Pb2Ti3O8 [C2/m] / DD-r2SCANH with spin-orbit coupling / calculated energy gap 3.5 eV
Li3Rh2Zn4 [P-3m1], neutral Zn vacancy / r2SCAN meta-GGA / change in net magnetic moment per vacancy 0.00 μ_B
cubic Cd$_{31}$MoSe$_{32}$ [#221] / r2SCAN meta-GGA / calculated energy gap 0.0 eV
monoclinic CTaV$_2$ [#8] / r2SCAN meta-GGA / theoretical density 9.52 g/cm3 / E$_{compound}$ − E$_{competing}$ phases 183 meV/atom / cohesive energy of the solid 6.54 eV per atom / density of states at the Fermi level 0.62 per eV per atom
tetragonal aluminium phosphate (AlPO$_4$) [#82] / r2SCAN+rVV10 / K$_0$ 22 GPa; vs experimental value: AlPO4 (α-quartz type, P3121): bulk modulus = 29.3 GPa (298 K, adiabatic, Hill average from single-crystal constants, ultrasonic pulse)
tetragonal AgCo$_4$Sc$_5$ [#123] / r2SCAN+rVV10 / average volume per atom 16 Å³ per atom
monoclinic O$_5$SiSn$_3$ [#9] / r2SCAN meta-GGA / heat of formation -1.9 eV per atom
monoclinic AsIn$_3$Se$_3$ [#8] / r2SCAN+rVV10 / K$_0$ 33 GPa
triclinic Br$_4$Pt$_4$Te$_3$ [#2] / HSE06+D3 / calculated energy gap 1.2 eV
PtGe2 [Fm-3m], (211) surface / r2SCAN meta-GGA / vacuum work function 4.6 eV
monoclinic Cd$_2$MgTe$_3$ [#9] / HSEsol / calculated energy gap 2.1 eV
orthorhombic Al$_3$N$_4$Sc [#38] / r2SCAN+rVV10 / rigidity modulus 87 GPa / Young modulus 227 GPa
PdSeO3 [C2/m], gap: HSE06, wavelength: 589, thickness: 500 / r2SCAN+rVV10 with independent particles and HSE06's gap, at long wavelengths / zero-frequency IPA refractive index n(0) 2.16 / long-wavelength birefringence in the independent-particle approximation 0.277
UIrAl [P-62m] / r2SCAN+rVV10 / theoretical density 13.50 g/cm3 / E$_{compound}$ − E$_{competing}$ phases -53 meV/atom / cohesive energy of the solid 6.53 eV per atom / density of states at the Fermi level 0.57 per eV per atom
trigonal In$_2$Se$_6$Zn$_3$ [#156] / r2SCAN+rVV10 / net magnetization 0.0 μB/atom
monoclinic ZnC$_2$O$_4$·2H$_2$O [#15] / r2SCAN+rVV10 / average volume per atom 9 Å³ per atom; vs experimental value: volume = 9.58 Å³/atom (293 K, diffraction)